First-principles data

With r²SCAN+SOC, we obtain for tetragonal ScRu₂Ge₂ (I4/mmm) a D(E) averaged from about 0.4 eV below to about 0.4 eV above EF of 0.518 states/eV per atom.
With DFT (LDA), we obtain for a Cl-for-S substitution (site 1 of 5) in monoclinic CdZn₅S₅Se (Cm) (substituted fraction x = 1/15) a calculated maximum bandgap in the neighbourhood of the Fermi energy of 1.113 eV and a calculated E_gap (HOMO-LUMO) of 0.000 eV.
With DFT-PBEsol, we obtain for rutile VO₂ a D(E) averaged from about 0.4 eV below to about 0.4 eV above EF of 0.545 states/eV per atom, an electron spin polarization in an energy window around EF of 68.46 % and a largest on-site spin moment of 0.860 μ_B.
With MACE-MPA-0 (machine-learned potential), we obtain for a neutral Sb-on-Ni antisite defect (site 1 of 3) in tetragonal Ni₆Sb (P4/mmm) (28-atom cell, Sb-rich growth conditions) a defect formation energy of -0.12 eV.
Calculations on a neutral vacancy on the Ga sublattice (site 2 of 4) in triclinic InGa₄BP₆ (P1) (24 atoms per supercell) with DFT-r2SCAN yield an average nearest-neighbor outward relaxation at the defect site of -0.148 Å and a maximum atomic displacement in the host lattice of 0.295 Å.
With DFT-r2SCAN, we obtain for monoclinic TaNb₂W₈ (110) (C2/m) (9.3-Å-thick slab) a surface energy of 3.90 J/m^2.
With MS1, we obtain for a Na-for-Pt substitution in moncheite (PtTe₂) (substituted fraction x = 1/9) a D(E) averaged from about 0.4 eV below to about 0.4 eV above EF of 0.448 states/eV per atom.
Calculations on tetragonal MgCu₂GeTe₄ (I4̄2m) with DFT-HSE06 yield a calculated E_gap (HOMO-LUMO) of 1.012 eV.
With DFT-HSE06, we obtain for tetragonal Ba₃In₂O₄S₂ (I4/mmm) a formation enthalpy of -2.00 eV per atom.
Calculations on K2NaSbCl6 (R3) with r²SCAN0 yield a calculated maximum bandgap in the neighbourhood of the Fermi energy of 5.104 eV and a calculated E_gap (HOMO-LUMO) of 5.104 eV.
With DFT-HSE06, we obtain for Se substituting for S in MgCd5STe5 (P3m1) (1 in 4) a calculated maximum bandgap in the neighbourhood of the Fermi energy of 1.587 eV and a calculated E_gap (HOMO-LUMO) of 1.587 eV.
With DFT-HSE06, we obtain for rhombohedral MgLaPdAg (112̄0) (R3m) (4.6-Å-thick slab) a work function Φ of 2.96 eV.
With DFT-HSE06, we obtain for a neutral Al-on-Cu antisite defect in trigonal Hf₃RhCu₂Al₃ (P31m) (54 atoms per supercell, pure elements as reference) (remark: doubtful: it includes the strain energy of another functional's geometry) a defect formation energy of -0.63 eV.
With DFT-PBEsol, we obtain for La4NiPt5Mn2Si8 (Fmm2) a D(E) averaged from about 0.4 eV below to about 0.4 eV above EF of 0.534 states/eV per atom, an electron spin polarization in an energy window around EF of 2.16 %, a largest on-site spin moment of 2.719 μ_B and a mixing energy relative to La₂Ni₃MnSi₄ and La₂Pt₃MnSi₄ in the P4̄m2 structure of -8.565 meV/atom.
With LAK, we obtain for orthorhombic Rb₂PdBr₂ClI (Amm2) an average volume per atom of 37.9 Å³ per atom.
With r²SCAN+SOC, we obtain for a neutral Cu-on-S antisite defect (6-fold site) in trigonal Nb₂CuCS₂ (P3m1) (24 atoms per supercell, pure elements as reference) a defect formation energy of 3.09 eV.
Calculations on monoclinic Cu₂InSe₂S (Cc) with DFT-r2SCAN yield a calculated band gap of 0.00 eV.
Calculations on SnHgMg2S3Te (Imm2) with PET-OMat-S (machine-learned potential) (remark: doubtful: the cell and its end members may not have kept one structure) yield a mixing energy relative to Hg₂Mg₂S₃Te and Sn₂Mg₂S₃Te in the P4mm structure of 6.737 meV/atom.
Calculations on monoclinic Zn₃Al₂Si₃N₈ (Pm) with TASK yield a D(E) averaged from about 0.4 eV below to about 0.4 eV above EF of 0.087 states/eV per atom.
With r²SCAN+D3(BJ), we obtain for a sheet of W2Mo3S2Se8 (Cm) (1 layer) a formation enthalpy of -0.68 eV per atom.
Calculations on GaGe3C3N (Pm) with DFT-PBEsol yield a formation enthalpy of 0.16 eV per atom.
Calculations on a P-for-O substitution (site 1 of 4) in monoclinic Hf₃SnO₈ (P2) (substituted fraction x = 1/16) with r²SCAN+D3(BJ) (remark: doubtful: it includes the strain energy of another functional's geometry) yield a ΔE_sub of 9.07 eV.
With DFT-r2SCAN, we obtain for PbGe5Se6 (P-62m) a D(E) averaged from about 0.4 eV below to about 0.4 eV above EF of 0.141 states/eV per atom.
Calculations on tetragonal AgIn₈ (100) (I4/mmm) (4.9-Å-thick slab) with DFT-r2SCAN yield a work function Φ of 4.29 eV.
Calculations on monoclinic TaTi₂Si₃ (P2/m) with r²SCAN+SOC yield a D(E) averaged from about 0.2 eV below to about 0.2 eV above EF of 0.545 states/eV per atom.
Calculations on a Lu-for-Zr substitution in monoclinic ZrS₃ (P2₁/m) (substituted fraction x = 1/8) with DFT (LDA) (remark: doubtful) yield a cell spin magnetic moment of 0.001 μ_B and a largest on-site spin moment of 0.000 μ_B.
With MACE-MPA-0 (machine-learned potential), we obtain for Ba2Ag2Cu2Se3S (Cm) an average volume per atom of 25.0 Å³ per atom.
With OFR2, we obtain for monoclinic LaYCrN₄ (P2₁/m) (remark: doubtful: it includes the strain energy of another functional's geometry) a formation enthalpy of -1.36 eV per atom.
Calculations on a neutral native Ta interstitial in monoclinic HfTa₂SnSe₈ (P2/m) (36 atoms per supercell) with r²SCAN+D3(BJ) yield a D(E) averaged from about 0.4 eV below to about 0.4 eV above EF of 0.277 states/eV per atom.
With DFT-HSE06, we obtain for orthorhombic V₂WCr₃ (Cmmm) (remark: doubtful: it includes the strain energy of another functional's geometry) a formation enthalpy of 0.42 eV per atom.
Calculations on scheelite-type CaMoO₄ (I4₁/a) with DFT-PBEsol yield a formation enthalpy of -2.63 eV per atom. When it is measured, the formation enthalpy is -1546 kJ/mol (298 K, Kubaschewski's thermochemical tables).
With TPSSh, we obtain for LiCaUF8 (I-4) a calculated maximum bandgap in the neighbourhood of the Fermi energy of 2.385 eV, a calculated E_gap (HOMO-LUMO) of 2.146 eV and a largest on-site spin moment of 1.003 μ_B.